Computed values

Q: What does PET-OMat-S (machine-learned potential) give for CoAg in Pm-3m (remark: without LO-TO splitting)?
A: The highest-frequency Γ mode without LO–TO splitting is 207 cm⁻¹.

Task: estimate the DFT (PBE) result for ZrBaSi3O9 in P-6c2 (biaxial ε_∥ = -4.5%, (0001) plane).
Answer: strain energy 32.02 meV/atom and mean in-plane stress (negative in compression) -7.970 GPa

Task: estimate the DFT (PBE) result for high-temperature clinoenstatite (MgSiO3) in C2/c.
Answer: enthalpy of formation -2.74 eV atom⁻¹
In experiments on MgSiO3 (Pbca), the formation enthalpy is -1546 kJ/mol (298.15 K, critical evaluation of calorimetric and phase-equilibrium data).

Q: What does PBE+U give for NiMnZnO4 in P4_322?
A: The magnetic moment per atom is 0.14 μB per atom.
Experimentally, NiMnZnO4 (spinel, Fd-3m) has a saturation moment per atom of 0.124 μB.

Task: estimate the DFT (PBE) result for a two-dimensional structure of VSe2 (uniaxially strained by +1% along a shortest lattice vector) (remark: not the ground state).
Answer: electron work function 5.02 eV

Q: What does r2SCAN+rVV10 give for AlGa2YN4 in P2/m?
A: The Debye temperature derived from elastic moduli is 643.0 K.

Q: What does r2SCAN meta-GGA give for Cu3Au-type Cu3Pd (biaxial ε_∥ = +1%, (111) plane)?
A: The lowest zone-center optical phonon frequency (negative if imaginary) is 138.7 cm⁻¹.

Task: estimate the DFT (PBE) result for AuCuSn2 in P-3m1.
Answer: density of states within about 0.2 eV of the Fermi energy 0.333 states/eV per atom, average v_F 11.18 10⁵ m/s, polycrystalline shear modulus in the Voigt-Reuss-Hill approximation 26.63 GPa, aggregate Young's modulus Y (VRH) 71.54 GPa, C11 102.2 GPa and C12 67.20 GPa

Q: What does r2SCAN meta-GGA give for NbCl5 in I4/m (remark: doubtful)?
A: The harmonic average of the effective mass of holes over crystal directions is 3.640 m_e.

Q: What does MACE-MPA-0 (machine-learned potential) give for Hg6S2Se3Te in P3m1?
A: The lowest zone-center optical phonon frequency (negative if imaginary) is 15.34 cm⁻¹.

Task: estimate the DFT (PBEsol) result for ZnB2CSi in Pmn2_1 (under 6 GPa).
Answer: longest B bond length in the first coordination shell 2.055 Å and relative change in volume ΔV/V_0 -10.16 %

Q: What does DFT (PBE) give for Mn3NiLi2O8 in R-3m (biaxial ε_∥ = -1%, (0001) plane) (remark: not the ground state)?
A: The lattice parameter a is 5.713 Å, the lattice parameter c is 14.60 Å, the crystallographic density D_x is 4.410 g/cm^3, the mean nearest-neighbour distance is 1.922 Å, the minimum first-shell coordination distance d_min of Mn is 1.904 Å and the longest Mn bond length in the first coordination shell is 1.941 Å.

Task: estimate the GW (G0W0@PBE) result for rhombohedral BaTiO3 in R3m (-3% uniaxial strain along [0001]).
Answer: calculated direct band gap 3.608 eV
Experimentally, unstrained BaTiO3 (P4mm) has a smallest direct gap of 3.05 eV (298 K, optical absorption).

Q: What does MACE-MPA-0+D3(BJ) (machine-learned potential) give for SrPbZr2O6 in Pmm2?
A: The polycrystalline shear modulus in the Voigt-Reuss-Hill approximation is 56.24 GPa, the aggregate Young's modulus Y (VRH) is 148.5 GPa, the Hill-averaged Poisson ratio is 0.320, the longitudinal sound speed in the polycrystalline material is 5.743 km/s, the isotropic aggregate V_S is 2.954 km/s and the Debye temperature derived from elastic moduli is 401.4 K.

Task: estimate the PET-OMat-S (machine-learned potential) result for AlGaN2 in P3m1 (under uniaxial strain of -2.25% in the [0001] direction).
Answer: mean atomic volume 11.0 A^3/atom

Task: estimate the DFT (PBEsol) result for half-Heusler NiHfSi.
Answer: bulk modulus 168 GPa